DFT results

BaCuSF (space group P4/nmm, tetragonal), structure from r2SCAN relaxation by LC-ωPBE => theoretical band-gap energy 7.57 eV; vs measured: band gap = 3.2 eV (P4/nmm, 298 K, bulk, undoped)
TiOBr (space group Pmmn), on the r2SCAN+U+rVV10 structure by G0W0@r²SCAN with spin-orbit coupling => theoretical band-gap energy 1.63 eV; vs measured: band gap = 1.65 eV (bulk)
CsYCdSe3 (space group Cmcm, orthorhombic) by HSEsol => theoretical band-gap energy 3.07 eV; vs measured: optical gap = 2.54 eV (for light along the 11.1 Å axis, at an unstated temperature, by optical absorption, on a single crystal)
ilmenite FeTiO3 (space group R-3), on the r2SCAN+U structure by G0W0@HSE06 => theoretical band-gap energy 2.49 eV
CsTbCdSe3 (space group Cmcm, orthorhombic), r2SCAN+rVV10 optimized structure by DD-RSH-CAM (remark: 4f levels left out) => theoretical band-gap energy 3.68 eV; vs measured: band gap = 2.6 eV (single crystal, (001) face)
Sm2Mn3Sb4S12 (space group C2/m, monoclinic), structure from r2SCAN relaxation by CAM-B3LYP (remark: 4f levels left out) => theoretical band-gap energy 4.23 eV; vs measured: optical gap = 1.5 eV
GdCd4O(BO3)3 (space group Cm) by BEEF-vdW => theoretical band-gap energy 2.05 eV
ilmenite-type MnTiO3 by HSEsol => theoretical band-gap energy 3.55 eV
zinc-blende ZnSe (space group F-43m), on the r2SCAN structure by PBE0 => theoretical band-gap energy 3.04 eV; vs measured: band gap = 2.58 eV (sphalerite, at Γ)
SnGeS3 (space group P2_1/c, monoclinic) by BLYP (remark: it relaxed far from the starting structure) => theoretical band-gap energy 1.81 eV; vs measured: band gap = 2.23 eV
ZnCr2Se4 (space group Fd-3m), on the r2SCAN structure by HSE06 hybrid DFT => theoretical band-gap energy 1.17 eV; vs measured: optical gap = 1.28 eV (spinel, absorption edge)
Cs3Bi2Br9 (space group P-3m1), on the r2SCAN+rVV10 structure by HSE06 hybrid DFT => theoretical band-gap energy 3.13 eV; vs measured: optical gap = 2.58 eV (layered vacancy-ordered triple perovskite, powder, 300 K, diffuse reflectance)